First-principles data

| formula | symmetry | method | remark | result | measured |
|---|---|---|---|---|---|
| Gd-Ni-Cd compound GdNi4Cd | #216 | r2SCAN | - | largest atomic magnetic moment 7.09 μ_B; μ_0M_s 0.85 T; absolute DOS spin polarization at EF 48 % | - |
| copper chromium oxide Cu5Cr2O10 | #2 | r2SCAN | the magnetic order is undecided | largest atomic magnetic moment 0.52 μ_B; μ_0M_s 0.17 T; energy advantage of parallel spin alignment over the best alternative arrangement 1 meV per magnetic atom | - |
| cobalt silicide Co2Si | #62 | revTPSS | the magnetic order is undecided | largest atomic magnetic moment 0.54 μ_B; μ_0M_s 0.28 T; absolute DOS spin polarization at EF 9 %; energy advantage of parallel spin alignment over the best alternative arrangement 5 meV per magnetic atom | - |
| colquiriite-type LiCaVF6 | P-31c | HSE06 | the magnetic order is undecided | largest atomic magnetic moment 1.55 μ_B; μ_0M_s 0.21 T; energy advantage of parallel spin alignment over the best alternative arrangement 0.0 meV per magnetic atom | - |
| Fe-Co-Ga compound Fe3Co4Ga | #123 | r2SCAN | - | largest atomic magnetic moment 3.07 μ_B; μ_0M_s 1.90 T; absolute DOS spin polarization at EF 80 %; energy advantage of parallel spin alignment over the best alternative arrangement 240.8 meV per magnetic atom | - |
| Mn-Al compound MnAl3 | #187 | r2SCAN | - | largest atomic magnetic moment 2.52 μ_B; μ_0M_s 0.07 T; absolute DOS spin polarization at EF 14 %; energy advantage of parallel spin alignment over the best alternative arrangement -41 meV per magnetic atom | - |
| europium titanium bismuth oxide EuTi2Bi2O | #123 | r2SCAN | - | largest atomic magnetic moment 6.95 μ_B; μ_0M_s 0.00 T; absolute DOS spin polarization at EF 0.00 %; energy advantage of parallel spin alignment over the best alternative arrangement -13 meV per magnetic atom | - |
| calcium chromium fluoride CaCrF6 | #148 | r2SCAN+U | the magnetic order is undecided | largest atomic magnetic moment 1.64 μ_B; μ_0M_s 0.204 T; energy advantage of parallel spin alignment over the best alternative arrangement 0.0 meV per magnetic atom | - |
| manganese oxide Mn5O8 | #12 | PBE0 | - | largest atomic magnetic moment 4.13 μ_B; μ_0M_s 0.00 T; energy advantage of parallel spin alignment over the best alternative arrangement -18 meV per magnetic atom | ordered moment = 3.8 μB (for Mn, give or take 0.2, the largest of three sites, at 9 K, by neutron diffraction, on a powder) |
| orthorhombic As2Ni3O8 | - | r2SCAN+U | the magnetic order is undecided | largest atomic magnetic moment 1.71 μ_B; μ_0M_s 0.17 T; energy advantage of parallel spin alignment over the best alternative arrangement -4 meV per magnetic atom | - |
| Pd2V8O15 | C2/c | r2SCAN | - | largest atomic magnetic moment 1.45 μ_B; μ_0M_s 0.45 T; absolute DOS spin polarization at EF 100 % | - |
| titanium zinc nitride Ti3Zn2N | #213 | r2SCAN | - | largest atomic magnetic moment 0.46 μ_B; μ_0M_s 0.33 T; absolute DOS spin polarization at EF 45 %; energy advantage of parallel spin alignment over the best alternative arrangement 9 meV per magnetic atom | - |